Calculated properties

PdTh (No. 63) / DFT (r2SCAN) / total magnetic moment per atom: 0.00 μ_B/atom
strontium diazenide (SrN₂) (No. 139) / DFT-PBEsol / phonon-limited temperature coefficient of resistivity α (300 K): 0.40 % per K / ρph(300 K) × density: 54.8 μΩ cm g/cm³
Al₆ScTi (No. 225) / DFT-PBEsol / logarithmically averaged phonon energy ħω_log: 27.1 meV / electron–phonon coupling constant times mean square phonon energy: 224 meV²
LiMg₃Sr₂ (No. 194) / r2SCAN, from the optical spectrum / intraband plasma energy ħω_p: 3.92 eV
BiO₈P₂Y (No. 119) / hybrid DFT (HSE06) / calculated bandgap: 6.25 eV
chalcopyrite silver aluminum diselenide (No. 122) / hybrid DFT (HSE06) / volume: 24.8 Å³ per atom [lab value: volume = 23.83 Å³/atom (diffraction)]
PaPtIn (F-43m) / PBEsol, Reuss's bound at 300 K / PBEsol-calculated K_Reuss at 300 K: 124.7 GPa
KSTe (No. 122) / r2SCAN+rVV10 / D_calc: 3.39 g/cm3 / formation energy with respect to competing phases: 48 meV atom⁻¹ / cohesive energy: 2.95 eV atom⁻¹
Ge2SiC3 (Cmc21) / DFT (r2SCAN) / volume: 11.4 Å³ per atom
F₂KTl (No. 99) / DFT (r2SCAN) / formation energy: -2.37 eV atom⁻¹
MgZn(OH)4 (P2/m) / r2SCAN+rVV10 / electron band mass: 0.41 m_e
BaIn₂Pt₂ (No. 139) / DFT (r2SCAN) / mean absorption cross section per unit volume of a small sphere in water at wavelengths from 700 to 1350 nm: 6.6 μm² per μm³ / mean absorption cross section per unit volume of a small sphere in water at wavelengths from 400 to 700 nm: 24.0 μm² per μm³